- Al$_2$Ba$_3$Si$_2$ in Immm, -0.5% biaxial strain in the (001) plane: GGA-PBEsol cell volume per atom 30.2 Å^3/atom [measured: unstrained Al2Ba3Si2 (Immm): volume 29.86 Å³/atom (diffraction)]
- SnTiBa$_2$O$_6$ in P4/mmm, at 4 GPa: GGA-PBEsol cell volume per atom 13.1 Å^3/atom
- Ti$_3$Hf$_3$C$_4$ in P3m1, at 4 GPa: PET-OMAD-S (machine-learned potential) cell volume per atom 13.3 Å^3/atom
- ZnMgPF in P-6m2: PET-MAD-S 1.6+D3(BJ) (machine-learned potential) cell volume per atom 16.9 Å^3/atom
- Si7C3Ge4 in Imm2, at 10 GPa: GFN1-xTB (tight binding) cell volume per atom 15.9 Å^3/atom
- AlGaP$_2$ in R3m, +1.5% biaxial strain in the (0001) plane: PW91 cell volume per atom 21.5 Å^3/atom
- D022 TaAl3 in I4/mmm, at 8 GPa: GGA-PBEsol cell volume per atom 14.8 Å^3/atom [measured: TaAl3 (I4/mmm) at ambient pressure: volume 15.75 Å³/atom (293 K, diffraction)]
- bcc vanadium metal, at 10 GPa: EAM (force field) cell volume per atom 13.2 Å^3/atom [measured: V (Im-3m) at ambient pressure: volume 13.86 Å³/atom (diffraction)]
- oxygen in P3$_2$21: rev-vdW-DF2 cell volume per atom 12.0 Å^3/atom
- triiron silicide in Fm-3m: DFT-LDA cell volume per atom 10.3 Å^3/atom [measured: volume 11.34 Å³/atom (diffraction)]
- Zn$_2$HgSe$_3$ in Immm: MACE-MPA-0 (machine-learned potential) cell volume per atom 21.3 Å^3/atom
- Ga2Al2PSb3 in P-4m2: MACE-MPA-0 (machine-learned potential) cell volume per atom 27.4 Å^3/atom
- VTi$_2$NbS$_8$ in P2/m: GGA-PBEsol cell volume per atom 17.7 Å^3/atom
- Ge$_2$Si$_3$C$_5$ in P3m1, +3% biaxial strain in the (0001) plane: GFN1-xTB (tight binding) cell volume per atom 12.3 Å^3/atom
- trizinc diantimonide in Pn-3m: PET-OMat-S (machine-learned potential) cell volume per atom 26.3 Å^3/atom
- NiO in R-3m, +1.2% uniaxial strain along [0001]: GGA-PBEsol cell volume per atom 8.8 Å^3/atom [measured: unstrained NiO (Fm-3m): volume 9.12 Å³/atom (diffraction)]
- BaCaTi2O6 in Amm2, #38: SevenNet-l3i5+D3(BJ) (machine-learned potential) cell volume per atom 12.3 Å^3/atom
- NbAlPb$_2$O$_6$ in Pmm2, -1.5% biaxial strain in the (001) plane: PET-MAD-S 1.6 (machine-learned potential) cell volume per atom 12.2 Å^3/atom
- Ni$_2$Pd in I4/mmm, spins alternating (110) planes: GGA-PBE cell volume per atom 12.4 Å^3/atom
- La2YLuO6 in P3m1, +0.5% uniaxial strain along [11-20]: CHGNet 0.3.0 (machine-learned potential) cell volume per atom 14.9 Å^3/atom
- Ba2SrTi3O9 in Pmm2, +0.5% uniaxial strain along [100]: GGA-PBE cell volume per atom 13.1 Å^3/atom
- CuK$_2$As in Cmcm, at 3 GPa: GGA-PBE cell volume per atom 25.8 Å^3/atom
- rutile TiO2 in P42/mnm: PET-OMAD-S (machine-learned potential) cell volume per atom 10.3 Å^3/atom [measured: volume 10.39 Å³/atom (300 K, diffraction)]
- GaAl2Sb3 in P3m1: PET-MAD-S 1.6 (machine-learned potential) cell volume per atom 29.3 Å^3/atom